Q: What does MACE-MPA-0 (machine-learned potential) give for NbWAlC (space group P63mc)?
A: The elastic constant C44 is 119.6 GPa, the Poisson's ratio (Hill average) is 0.276, the longitudinal speed of sound in a polycrystal is 5.745 km/s, the transverse speed of sound in a polycrystal is 3.197 km/s and the elastic Debye temperature is 441.8 K.

Task: estimate the PET-OMAD-S+D3(BJ) (machine-learned potential) result for In2SeS (space group R3m).
Answer: elastic constant C44 18.13 GPa and Poisson's ratio (Hill average) 0.278

Task: estimate the PBEsol result for LiRhAl2 (space group Fm-3m).
Answer: elastic constant C44 104.2 GPa, Poisson's ratio (Hill average) 0.285, longitudinal speed of sound in a polycrystal 6.501 km/s, transverse speed of sound in a polycrystal 3.564 km/s and elastic Debye temperature 498.3 K

Task: estimate the PET-MAD-S 1.6 (machine-learned potential) result for AuAg2Cd (space group P-3m1).
Answer: elastic constant C44 22.78 GPa, Poisson's ratio (Hill average) 0.382, longitudinal speed of sound in a polycrystal 3.177 km/s, transverse speed of sound in a polycrystal 1.389 km/s and elastic Debye temperature 177.7 K

Q: What does PET-OMat-S (machine-learned potential) give for Zr3CN2 (space group I4/mmm)?
A: The elastic constant C44 is 130.9 GPa, the Poisson's ratio (Hill average) is 0.235, the longitudinal speed of sound in a polycrystal is 7.871 km/s, the transverse speed of sound in a polycrystal is 4.633 km/s and the elastic Debye temperature is 659.6 K.

Q: What does LDA give for rock-salt TaC (space group Fm-3m) (at 2.5 GPa)?
A: The elastic constant C44 is 187.7 GPa, the Poisson's ratio (Hill average) is 0.233, the longitudinal speed of sound in a polycrystal is 6.805 km/s, the transverse speed of sound in a polycrystal is 4.013 km/s and the elastic Debye temperature is 599.8 K.
As measured, TaC (B1, Fm-3m) at ambient pressure has a C44 of 153 GPa (single crystal, ultrasonics). As measured, TaC (Fm-3m) at ambient pressure has a Poisson's ratio of 0.24 (298 K) and a Debye temperature of 616 K (calorimetric, per gram-atom basis, average or preferred value, low-temperature heat capacity).

Task: estimate the PBEsol result for SnSi3 (space group P3m1) (-2% biaxial strain in the (0001) plane).
Answer: elastic constant C44 34.27 GPa, energy relative to the unstrained cell 10.47 meV/atom, mean in-plane stress, positive in tension -3.712 GPa, Poisson's ratio (Hill average) 0.302, longitudinal speed of sound in a polycrystal 6.002 km/s and transverse speed of sound in a polycrystal 3.195 km/s

Q: What does PET-OMAD-S (machine-learned potential) give for NiCuAl2 (space group P4/mmm)?
A: The elastic constant C44 is 98.20 GPa, the Poisson's ratio (Hill average) is 0.342, the longitudinal speed of sound in a polycrystal is 5.808 km/s, the transverse speed of sound in a polycrystal is 2.845 km/s and the elastic Debye temperature is 412.5 K.

Task: estimate the PBE result for fcc copper.
Answer: elastic constant C44 85.69 GPa, Drude plasma energy (mean over directions) 9.097 eV, resistivity times mean free path, ρλ (mean over directions) 6.732 10⁻¹⁶ Ω m², Poisson's ratio (Hill average) 0.335, longitudinal speed of sound in a polycrystal 4.928 km/s and transverse speed of sound in a polycrystal 2.455 km/s
Experimentally, Cu (Fm-3m) has a C44 of 75.3 GPa, a plasma energy of 9.04 eV (unscreened Drude value), a Poisson's ratio of 0.33 (fcc, polycrystal), a longitudinal speed of sound of 4660 m/s (ultrasonic) and a transverse speed of sound of 2270 m/s (298 K, rolled).

Q: What does PBE give for rocksalt magnesium sulphide (15 GPa)?
A: The elastic constant C44 is 62.38 GPa, the Poisson's ratio (Hill average) is 0.256, the longitudinal speed of sound in a polycrystal is 8.741 km/s, the transverse speed of sound in a polycrystal is 5.007 km/s and the elastic Debye temperature is 665.9 K.

Q: What does MACE-MPA-0 (machine-learned potential) give for TaMoW2 (space group P4/mmm)?
A: The elastic constant C44 is 101.1 GPa, the Poisson's ratio (Hill average) is 0.336, the longitudinal speed of sound in a polycrystal is 5.506 km/s, the transverse speed of sound in a polycrystal is 2.737 km/s and the elastic Debye temperature is 360.2 K.

Task: estimate the PBEsol result for B1 hafnium mononitride (6 GPa).
Answer: elastic constant C44 129.3 GPa, Poisson's ratio (Hill average) 0.261, longitudinal speed of sound in a polycrystal 6.248 km/s, transverse speed of sound in a polycrystal 3.556 km/s and elastic Debye temperature 527.6 K
Experimentally, HfN (B1, Fm-3m) at ambient pressure has a Debye temperature of 421 K (calorimetric, computed per mole of metal atoms, not per mole of all atoms, low-temperature specific heat). Experimentally, HfN (Fm-3m) at ambient pressure has a C44 of 150 GPa (295 K, neutron scattering). Experimentally, HfN (cubic, Fm-3m) at ambient pressure has a Poisson's ratio of 0.25.

Task: estimate the PET-OMAD-S (machine-learned potential) result for delta-Al3Ni2 (space group P-3m1).
Answer: elastic constant C44 88.10 GPa, Poisson's ratio (Hill average) 0.228, longitudinal speed of sound in a polycrystal 7.135 km/s, transverse speed of sound in a polycrystal 4.236 km/s and elastic Debye temperature 586.5 K

Q: What does PET-MAD-S 1.6 (machine-learned potential) give for ScYAlN3 (space group P3m1)?
A: The elastic constant C44 is 129.6 GPa, the Poisson's ratio (Hill average) is 0.234, the longitudinal speed of sound in a polycrystal is 8.432 km/s, the transverse speed of sound in a polycrystal is 4.967 km/s and the elastic Debye temperature is 728.8 K.

Q: What does PET-OMAD-S (machine-learned potential) give for nitratine (sodium nitrate)?
A: The elastic constant C44 is 16.40 GPa, the Poisson's ratio (Hill average) is 0.271, the longitudinal speed of sound in a polycrystal is 4.638 km/s, the transverse speed of sound in a polycrystal is 2.599 km/s and the elastic Debye temperature is 371.3 K.
As measured, it has a C44 of 11.3 GPa (nitratine, single crystal, 298 K) and a longitudinal speed of sound of 5.31 km/s (298 K).

Q: What does SevenNet-0 (machine-learned potential) give for TaAgCuAl (space group P4mm) (remark: doubtful: it relaxed to a cell whose proportions differ from the given one's by over 8%)?
A: The elastic constant C44 is 83.13 GPa, the Poisson's ratio (Hill average) is 0.387, the longitudinal speed of sound in a polycrystal is 4.457 km/s, the transverse speed of sound in a polycrystal is 1.911 km/s and the elastic Debye temperature is 261.2 K.